Calculated properties

According to GGA-PBEsol, CuCeGe (P6₃/mmc) ((0001) biaxial strain, ε = +1.6%) has a net magnetic moment of 0.3 μB/atom. As measured, unstrained CuCeGe (P63/mmc) has a saturation moment per atom of 0.4 μB (powder, 4.2 K, magnetization to 35 T extrapolated to zero field).
At the GGA-PBEsol level, AgIr₂Cd₂Mg (I4mm) shows a volume of 16 Å³/atom.
According to HSE, Ta₂GeC (P6₃/mmc) (remark: without LO-TO splitting) has a highest zone-center phonon frequency of 662 cm-1.
According to TM, Cu3In (I4/mmm) has a formation energy of 0.0 eV/atom.